Calculated properties

formula, symmetry, system, experiment, functional, remark, result
GeSi5N8, I-4, -, -, PW91, -, calculated electronic band gap 3.68 eV
PbCdSnTe4, R3m, [0001] axis strained uniaxially by -1.5%, -, rev-vdW-DF2, -, calculated electronic band gap 0.00 eV
ZrTiS2Se2, -, "freestanding sheet, uniaxial ε = +1% along the shortest lattice translation", -, r2SCAN, -, ionization potential 5.89 eV
Ge2SbGaTe5, P3m1, +1% (0001) biaxial strain, -, LDA, doubtful, density of states N(E) averaged over approximately E_F ± 0.2 eV 0.259 states/eV per atom
AgCuIn2, P4mm, -, -, rev-vdW-DF2, -, ΔH_f 0.08 eV per atom
CaCuP, P63/mmc, +0.75% (0001) biaxial strain, unstrained CaCuP (P63/mmc): a = 4.055 Å (X-ray diffraction), r2SCAN, -, unit-cell parameter a 4.044 Å; c 7.860 Å; ρ 4.016 g/cm³; mean nearest-neighbour distance 2.574 Å; shortest center-to-vertex distance in the Cu coordination polyhedron 2.335 Å; maximum first-shell bond length around copper 2.335 Å
zinc-blende Si0.5Ge0.5, -, +0.8% (110) biaxial strain, -, GFN1-xTB (tight binding), -, strain energy per atom 1.373 meV per atom; mean in-plane normal stress in the tension-positive convention 1.160 GPa
Pb2ZrNbO6, R3m, -, -, PBE, -, ΔH_f -2.23 eV per atom
cadmium(II) fluoride (CdF2), P42/mnm, +1.2% (001) biaxial strain, -, PBEsol, -, strain energy per atom 0.871 meV per atom; mean in-plane normal stress in the tension-positive convention 1.061 GPa
Sn2GeSiO8, Pm, "+1.5% biaxial strain in the (001) plane, other dimensions held", -, PBEsol, -, mean nearest-neighbour distance 1.916 Å; shortest center-to-vertex distance in the O coordination polyhedron 1.770 Å; maximum first-shell bond length around oxygen 2.297 Å
HfTaCN, Pmn21, -, -, PET-OMAD-S (machine-learned potential), -, configurational energy relative to the ordered P3m1 structure containing 25% unlike pairs -4.356 meV per atom
La3Al3N2O6, Cm, "+2.4% strain along the [001] axis, no transverse cell relaxation", -, PBEsol, doubtful, harmonic mean of the directional hole effective masses 3.952 m0
AuCu3-type ScIn3, Pm-3m, -, -, PBEsol+SOC, -, density of states N(E) averaged over approximately E_F ± 0.2 eV 0.493 states/eV per atom
RuFeSe4, P2/m, -, -, LDA, doubtful: the gap is so narrow that the bands may be inverted, harmonic mean of the directional hole effective masses 0.757 m0
TaNbAsP, Imm2, -, -, PET-OMAD-S (machine-learned potential), -, volume per atom 16.3 Å³ per atom
rhombohedral BaTiO3, R3m, -1.6% uniaxial strain along [0001], "unstrained BaTiO3 (tetragonal, P4mm): band gap = 3.2 eV (approximate)", r2SCANh, -, calculated electronic band gap 3.39 eV
WTi2ReS8, P-6m2, -, -, PBE+D3(BJ), doubtful, density of states N(E) averaged over approximately E_F ± 0.4 eV 0.368 states/eV per atom; spin polarization near E_F 12.37 %; max. atomic spin moment m_s 0.369 Bohr magnetons
ordered In0.875Al0.125As, Pmm2, -, -, HSE06, -, calculated lowest direct bandgap 0.669 eV
arsenic(III) iodide (AsI3), R-3, -, -, r2SCAN+D3(BJ), -, harmonic mean of the directional hole effective masses 1.334 m0
w-BN, P63mc, -, -, GLLB-SC, -, average electron effective mass 0.43 m0
Ta3Co8Al, R3m, pressurized to 5 GPa, -, PBE, -, density of states N(E) averaged over approximately E_F ± 0.4 eV 1.300 states/eV per atom; spin polarization near E_F -19.55 %; max. atomic spin moment m_s 0.447 Bohr magnetons
CuAlF4, Cmmm, -, -, SevenNet-l3i5 (machine-learned potential), -, volume per atom 12.5 Å³ per atom
ZrTi5N6, C2/m, -, -, LDA, -, calculated electronic band gap 0.00 eV
Fe2PtNi, P2/m, -, -, LDA, -, density of states N(E) averaged over approximately E_F ± 0.2 eV 0.949 states/eV per atom; spin polarization near E_F -44.25 %; max. atomic spin moment m_s 2.752 Bohr magnetons